DFT results

We ran PET-OMAD-S (machine-learned potential) on ScGa2AlO6 (space group R3) (-2.4% uniaxial strain along [0001]) and found that its volume is 10 Å³/atom. When ω-niobium metal is calculated with GFN1-xTB (tight binding), the volume is 20 Å³/atom. When Nb (Im-3m) is measured, the volume is 18.07 Å³/atom (diffraction). When RuIr3Sn4 (space group R3) is calculated with DFT (PBEsol), the volume is 17 Å³/atom. When α-quartz germania (space group #154) is calculated with MACE-MPA-0 (machine-learned potential), the volume is 14 Å³/atom. Experiment gives GeO2 (P3221) a volume of 13.53 Å³/atom (diffraction). When In<sub>2</sub>BAlN<sub>4</sub> (space group #8) is calculated with DFT (PBE), the volume is 12 Å³/atom. When Zn<sub>3</sub>InAlO<sub>6</sub> (space group #160) (at a pressure of 2.5 GPa) is calculated with DFT (PBEsol), the volume is 12 Å³/atom. When ZrTiPt<sub>2</sub>Si<sub>4</sub> (space group #6) (biaxial ε<sub>∥</sub> = -1.5%, (010) plane) is calculated with PET-MAD-S 1.6 (machine-learned potential), the volume is 15 Å³/atom. We ran DFT (PBEsol) on MnFe2 (space group C2/m) (+0.75% biaxial strain in the (001) plane) and found that its volume is 10 Å³/atom. We ran DFT (PBE) on TaNb3P4 (space group P1) (P1 order with 38% unlike pairs) and found that its volume is 16 Å³/atom. When Ti<sub>2</sub>NbTaSi<sub>4</sub> (space group #47) is calculated with PET-OMAD-S (machine-learned potential), the volume is 15 Å³/atom. We ran PET-OMat-S (machine-learned potential) on Y<sub>2</sub>CdSe<sub>4</sub> (space group #227) (at a pressure of 2 GPa) and found that its volume is 28 Å³/atom. We ran DFT (PBE) on SrAl2SnO6 (space group P4/mmm) and found that its volume is 11 Å³/atom. We ran DFT-LDA on Ni<sub>6</sub>GaSn (space group #187) (biaxial ε<sub>∥</sub> = +1.2%, (0001) plane) and found that its volume is 12 Å³/atom. When Al2TeSe (space group R3m) is calculated with PBE+D4, the volume is 27 Å³/atom. When In<sub>2</sub>Al<sub>2</sub>AsSb<sub>3</sub> (space group #25) (biaxial ε<sub>∥</sub> = -0.8%, (100) plane) is calculated with PET-OMAD-S (machine-learned potential), the volume is 30 Å³/atom. We ran DFT-LDA on Ti<sub>2</sub>IrPtSi<sub>4</sub> (space group #6) (biaxial ε<sub>∥</sub> = +3%, (100) plane) and found that its volume is 14 Å³/atom. When Cs<sub>2</sub>CdS<sub>2</sub>O<sub>6</sub> (space group #166) is calculated with DFT (PBEsol), the volume is 17 Å³/atom. When Cs<sub>4</sub>BiTaCl<sub>12</sub> (space group #166) (biaxial ε<sub>∥</sub> = -1%, (0001) plane) is calculated with r2SCAN+D3(BJ)-ATM, the volume is 32 Å³/atom. We ran MACE-MPA-0 (machine-learned potential) on Ta<sub>2</sub>Ru<sub>2</sub>Ni<sub>3</sub>Si<sub>8</sub> (space group #160) (biaxial ε<sub>∥</sub> = +1.5%, (0001) plane) and found that its volume is 15 Å³/atom. When BeHgZn2S4 (space group P3m1) is calculated with MACE-MPA-0 (machine-learned potential), the volume is 20 Å³/atom. When rutile VO2 (space group P42/mnm) (spins alternating (110) planes) is calculated with DFT (PBE), the volume is 10 Å³/atom. In the lab, VO2 (P42/mnm) shows a volume of 9.77 Å³/atom (diffraction). When CaMg<sub>2</sub>Bi<sub>2</sub> (space group #164) is calculated with r2SCAN meta-GGA, the volume is 30 Å³/atom. In the lab, CaMg2Bi2 (P-3m1) shows a volume of 29.76 Å³/atom (diffraction). We ran DFT (PBE) on TiCoAgAl (space group #99) and found that its volume is 15 Å³/atom. We ran SevenNet-0 (machine-learned potential) on La2Ge (space group P63/mmc) and found that its volume is 29 Å³/atom. When TiRuTe (space group F-43m) (+3% biaxial strain in the (111) plane) is calculated with DFT (PBE), the volume is 20 Å³/atom. We ran SCAN on Nb<sub>2</sub>CN (space group #123) (biaxial ε<sub>∥</sub> = +1%, (001) plane) and found that its volume is 11 Å³/atom. When ordered AlAs<sub>0.5</sub>Sb<sub>0.5</sub> (space group #115) is calculated with optB88-vdW, the volume is 22 Å³/atom. We ran PET-OMat-S (machine-learned potential) on Ti<sub>2</sub>NiSi (space group #119) and found that its volume is 14 Å³/atom. When orthorhombic cadmium metastannate (+1.5% [010] uniaxial strain) is calculated with DFT (PBE), the volume is 13 Å³/atom. When ordered GaP<sub>0.625</sub>As<sub>0.375</sub> (space group #6) is calculated with DFT (PBE), the volume is 22 Å³/atom. We ran PBE+D3(BJ) on HfSnS<sub>2</sub>Se<sub>2</sub> (space group #6) (biaxial ε<sub>∥</sub> = +1.6%, (100) plane) and found that its volume is 24 Å³/atom. When PtCo<sub>2</sub>Ni (space group #123) is calculated with EAM (force field), the volume is 12 Å³/atom.